Simulation summary

[r2SCAN] ZnTiN2 in I-42d: theoretical min. direct gap = 2.85 eV
[HSE06] GeO2 in I-4m2: theoretical min. direct gap = 5.75 eV [measured: GeO2 (rutile, P42/mnm): band gap = 4.68 eV (10 K, optical absorption)]
[HSE06+D3] SnP2S6 in R3: theoretical min. direct gap = 2.44 eV, mass density = 3.20 g/cm³, E_hull (compound itself excluded from the hull) = -45 meV/atom
[HSE06] LuSI in Pmmn: theoretical min. direct gap = 3.48 eV